DFT results

## SbSBr (space group Pnma)
DFT (PBEsol) results
volume per atom: 26.3 Å^3/atom
experiment: volume = 26.01 Å³/atom (diffraction)

## B2 PtSc (space group Pm-3m)
PBE+D3 results
formation enthalpy: -1.24 eV/atom
experiment: formation enthalpy = -209.6 kJ/mol

## α-potassium bifluoride
DFT-LDA results
remark: the highest of several in any direction
long-wavelength LO phonon frequency ωLO: 1979 cm⁻¹

## thortveitite-type manganese pyrophosphate
BLYP results
ε(0): 15.9
experiment: static permittivity = 7.34 (powder, microwave dielectric measurement)

## Bi₅Ti₃Cs (space group P6/mmm)
SCAN results
C33: 18.4 GPa
C44: 10.3 GPa
C66: 26.1 GPa

## Cr₅Si₃ (space group I4/mcm)
LAK results
cell length a: 9.346 Å
unit-cell edge length c: 4.719 Å
experiment: a = 9.17, c = 4.636 Å (tetragonal, X-ray diffraction)

## stannite CZTSe
MS2 results
cell length a: 5.684 Å
unit-cell edge length c: 11.384 Å
experiment: a = 5.688, c = 11.338 Å (diffraction)

## orthorhombic barium disilicate
DFT (PBEsol) results
cell length a: 13.460 Å
cell length b: 7.682 Å
unit-cell edge length c: 4.627 Å
experiment: a = 13.53, b = 7.69, c = 4.63 Å (diffraction, on the paper's own axes)

## Co₃V (space group P6₃/mmc)
vdW-DF-cx results
formation enthalpy: -0.21 eV/atom

## NiLa (space group Cmcm)
RPBE results
formation enthalpy: -0.33 eV/atom
experiment: formation enthalpy = -49.6 kJ/mol (298 K, high temperature calorimetry)

## boron carbide (space group Cm)
BLYP results
remark: in the model cell's axes, which needn't be the real crystal's
C11: 496 GPa
C12: 81.9 GPa
C13: 83.1 GPa
C33: 534 GPa
C44: 211 GPa
C66: 186 GPa

## rhombohedral titanium trifluoride (space group R-3c)
r2SCANh results
formation enthalpy: -3.77 eV/atom
experiment: formation enthalpy = -343.1 kcal/mol (298 K)

## RbYTe₂O₆ (space group Pnma)
PBE0 results
calculated min. direct gap: 5.19 eV

## Co₃LuB₂ (space group P6/mmm)
r2SCAN meta-GGA results
formation enthalpy: -0.44 eV/atom

## Rh (space group Fm-3m)
r2SCAN meta-GGA results
C44: 195 GPa
C66: 195 GPa
experiment: C44 = 184 GPa (single crystal)

## L12 Cu₃Pt
optB88-vdW results
cell length a: 3.729 Å
experiment: a = 3.682 Å (ordered Cu3Au type)

## AlInP₂ (space group I-42d)
HSE06 hybrid DFT results
formation enthalpy: -0.54 eV/atom

## Ta₂K₃AsS₁₁ (space group Cc), r²SCAN-relaxed geometry
r2SCAN with independent particles and HSE06's gap, where absorption reaches 1 per μm results
remark: by direct transitions alone, 0.08 eV above the indirect gap
calculated optical gap E_opt: 2.86 eV
experiment: optical gap = 2.21 eV (powder, electronic absorption spectroscopy)

## zircon-type holmium phosphate
LAK results
volume per atom: 11.9 Å^3/atom
experiment: volume = 11.86 Å³/atom (diffraction)

## Cu₄KAsS₄ (space group P2₁)
r2SCAN+D4 results
volume per atom: 19.0 Å^3/atom
experiment: volume = 19.65 Å³/atom (293 K, diffraction)

## HfB2O5 (space group P21/c)
revPBE results
cell length a: 4.451 Å
cell length b: 6.997 Å
unit-cell edge length c: 9.092 Å
β: 90.54 deg
experiment: a = 4.384, b = 6.905, c = 8.973 Å (X-ray diffraction, on the paper's own axes)

## B2 CoTi
revPBE results
bulk modulus K: 157 GPa
experiment: bulk modulus = 154 GPa

## sodium ditungstate (space group Cmce)
RPBE results
volume per atom: 15.9 Å^3/atom
experiment: volume = 14.36 Å³/atom (diffraction)

## NaSb (space group P2₁/c)
r2SCANh results
formation enthalpy: -0.47 eV/atom
experiment: formation enthalpy = -64 kJ/mol (298 K, thermochemical tables)